Crystal  Space group  System  Method  Remark  Result  measured
cubic KBiO3 (potassium bismuthate)  Pm-3m  fixed KNbO3 cell  DFT-PBEsol  -  average nearest-neighbor distance 2.158 Å; average distance from the Bi site to its 6 nearest neighbors 1.993 Å  -
LiPtIn2  Fm-3m  -  DFT-PBE  -  compression modulus 84 GPa  -
Ni2SiGe  Pmc21  -2.25% uniaxial strain along [010], other dimensions held  MACE-MPA-0 (machine-learned potential)  -  total energy per atom referenced to zero strain 4.168 meV/atom; uniaxial stress (+ tensile, − compressive) -4.684 GPa  -
tetragonal La2NiAlO6  P4/mmm  -  DFT-PBEsol  -  volume per atom 10.8 Å³/atom  -
2H-CuGaO2  P63/mmc  -  DFT (LDA)  -  volume per atom 10.6 Å³/atom  CuGaO2 (R-3m): volume 11.32 Å³/atom (diffraction)
HfZr2NbO8  P-4m2  -  SCAN  doubtful  density of states N(E) averaged over approximately E_F ± 0.4 eV 0.250 states/eV per atom  -
rhombohedral CuSnO3 (copper(II) stannate)  R32  -  DFT-r2SCAN  -  density of states N(E) averaged over approximately E_F ± 0.2 eV 0.501 states/eV per atom; spin polarization ratio near the Fermi energy -100 %; largest local spin magnetic moment μ_spin 0.653 Bohr magnetons  -
trigonal AlSbO4 (aluminum antimonate)  P3121  -  DFT-PBEsol  doubtful: it includes the strain energy of another functional's geometry  ΔE_f -1.65 eV per atom  -
monoclinic SiGe3O8  C2  uniaxial [010] strain of +2%  DFT-r2SCAN  -  volume per atom 14.7 Å³/atom  -
Si7Ge  P-43m  on the lattice of SnSi7  GFN1-xTB (tight binding)  -  compression modulus 65 GPa  -
trigonal Hf3Si3C4Ge2  P3m1  -  rev-vdW-DF2  -  density 7.199 g/cm3; average nearest-neighbor distance 2.095 Å; a-axis lattice constant 3.319 Å; c-axis length 19.66 Å; mean first-shell distance at the Hf site 2.114 Å  -
rhombohedral Ga2PF  R3m  -  rev-vdW-DF2  -  density 4.287 g/cm3; average nearest-neighbor distance 2.306 Å; a-axis lattice constant 3.880 Å; c-axis length 16.89 Å; average distance from the F site to its 3 nearest neighbors 2.240 Å  -
hexagonal TiZrN2  P-6m2  -  PW91  -  ΔE_f -1.88 eV per atom  -
hexagonal Cu12AlZnBi2  P-6m2  under uniaxial strain of -2.4% in the [11-20] direction, other dimensions fixed  DFT-PBEsol  -  calculated E_gap 0.00 eV  -
monoclinic TiIr2NiSi4  Pm  -  DFT-PBEsol  -  density of states N(E) averaged over approximately E_F ± 0.2 eV 0.535 states/eV per atom  -
tetragonal MnAu2  I4/mmm  -  DFT-r2SCAN  -  density of states N(E) averaged over approximately E_F ± 0.2 eV 0.314 states/eV per atom; average electron speed at the Fermi level 8.710 10⁵ m/s; spin polarization ratio near the Fermi energy -12.94 %; largest local spin magnetic moment μ_spin 4.152 Bohr magnetons  ordered moment 3.5 μB (for Mn)